evGW0 from r²SCAN gives MgHgSe2 (space group I-42d) a least direct gap by evGW0 of 2.12 eV.

r²SCAN+U gives ZnV2O4 (space group I41/a, No. 88) a volume of 10.6 Å³ per atom. In experiments on ZnV2O4 (Fd-3m), the volume is 10.62 Å³/atom (diffraction).